formula	symmetry	theory	remark	formation energy per atom [eV atom⁻¹]	lab value
orthorhombic titanium oxybromide	Pmmn	revPBE+D3	-	-2.04	-
Gd3Ga5O12 garnet	-	DFT-PBEsol	-	-2.59	-
chalcopyrite cadmium silicon arsenide	I-42d	hybrid DFT (HSE06)	-	-0.19	formation enthalpy = -74.5 kJ/mol
cubic AlAu2Hf	Fm-3m	hybrid DFT (HSE06)	-	-0.52	-
cubic Ag3Ba4Ge20	Pm-3n	vdW-DF3-opt2	-	-0.30	-
hexagonal Sn3Y5	P63/mcm	DFT (r2SCAN)	-	-0.87	formation enthalpy = -582.4 kJ/mol (calorimetry)
monoclinic AgIn3K2Se6	C2/c	DFT-PBEsol	-	-0.72	-
monoclinic Cs2P2Se6Sn	P21/c	HSE06+D3	-	-0.70	-
C16 NiZr2	I4/mcm	vdW-DF3-opt2	-	-0.36	formation enthalpy = -93.61 kJ/mol (298 K, direct synthesis calorimetry)
orthorhombic NaO6ScSe2	Pnma	revPBE	-	-1.59	-
antifluorite potassium sulfide	-	optB88-vdW	-	-1.23	formation enthalpy = -91 kcal/mol (298 K)
orthorhombic erbium monosilicide	Cmcm	optB86b-vdW	-	-0.85	-
NiB	Cmcm	r²SCAN+rVV10	-	-0.26	formation enthalpy = -46.4 kJ/mol, or -0.24 eV/atom (orthorhombic, 298 K)
orthorhombic CdCsSe3Sm	Cmcm	optB88-vdW	-	-1.43	-
cotunnite-type barium hydride	-	MACE-MPA-0 (a learned potential that was trained on PBE), at its own relaxed structure and not DFT's	-	-0.48	formation enthalpy = -42.7 kcal/mol (298 K)
trirutile nickel tantalate	-	revPBE+D3	D3 may have made this false	-2.25	-
rhombohedral cesium germanium iodide	-	hybrid DFT (HSE06)	-	-0.91	-
C14 HfAl2	P63/mmc	MACE-MPA-0 (a learned potential that was trained on PBE), at its own relaxed structure and not DFT's	-	-0.45	-
zinc-blende boron phosphide	-	PBE+D3	-	-0.47	formation enthalpy = -27.6 kcal/mol (cubic, 298 K)
orthorhombic Ge3NaP3	Pmc21	r²SCANh	-	-0.22	-
orthorhombic Ag2O2Pd	Immm	SCAN	-	-0.33	-
trigonal titanium dibromide	P-3m1	RPBE	it relaxed far from the starting structure	-1.05	formation enthalpy = -405.85 kJ/mol (298 K)
rhombohedral bismuth triiodide	-	DFT-PBE	-	-0.49	formation enthalpy = -150.6 kJ/mol (298 K)
Ni2Mo3O8	P63mc	rVV10	-	-1.72	-